First-principles data

compound  symmetry  case  functional  result  experiment
hexagonal Al3 Ge2 Hf3 Pt1  P6̄2m, No. 189  (101̄0)-oriented surface, 11.7 Å film  DFT-r2SCAN  mean distance to the nearest neighbour 2.629 Å; distance between the film's outermost nuclei 10.14 Å; shortest distance between two atoms 2.500 Å  -
BeO  P63/m  neutral O interstitial, 36-atom cell, Be-rich  DFT-r2SCAN  formation energy 8.23 eV  -
cubic antiperovskite Ca3GeO  Pm-3m  Zr substituting for Ca, 1 in 21  DFT-HSE06  calculated widest gap near the Fermi level 0.227 eV; calculated gap between filled and empty levels 0.227 eV; net spin moment of the cell 2 μB; largest spin moment on one atom 0.858 μB  undoped Ca3GeO (Imma): band gap = 0.8 eV (powder, diffuse reflectance)
orthorhombic Ge3 Ru4 Ti1  Pmmm, No. 47  -  DFT-PBEsol  formation energy -0.46 eV/atom  -
monoclinic Mo3 S6 Te2 W1  Pm, No. 6  -  r²SCAN+rVV10  lattice constant a 5.614 Å; lattice constant b 3.266 Å; lattice constant c 13.16 Å  -
Sc2HfPd3Ge3  Amm2  -  rev-vdW-DF2  density of states within about 0.2 eV of the Fermi level 0.634 states/eV per atom  -
rhombohedral Ba4 Br1 H1 N2  R3̄m, No. 166  (112̄0)-oriented surface, 6.0 Å film  DFT-r2SCAN  surface energy 0.59 J/m2  -
monoclinic Mn1 Mo2 V6  C2/m, No. 12  (0 1 0)-oriented surface, 6.4 Å film  DFT-PBEsol  work function 4.88 eV  -
TiS2  I4/m  neutral S-on-Ti antisite, 36-atom cell, Ti-rich  r²SCAN+D3(BJ)-ATM  formation energy 8.10 eV  -
SrPdMnGe2  I-4m2  (100) surface, 6.4 Å film  DFT-HSE06  density of states within about 0.2 eV of the Fermi level 0.310 states/eV per atom; spin polarisation near the Fermi level 26.49 %; largest spin moment on one atom 4.098 μB  -
palladium diselenide  -  film with its surfaces parallel to the (112̄0) planes, about 8 Å thick, with Mo for the outermost Pd  HISS  density of states within about 0.2 eV of the Fermi level 0.356 states/eV per atom  -
monoclinic Mg1 O16 W4 Zn3  P2, No. 3  point defect S(O) (site 8 of 8), 1 in 32  DFT-PBEsol  substitution energy 3.56 eV  -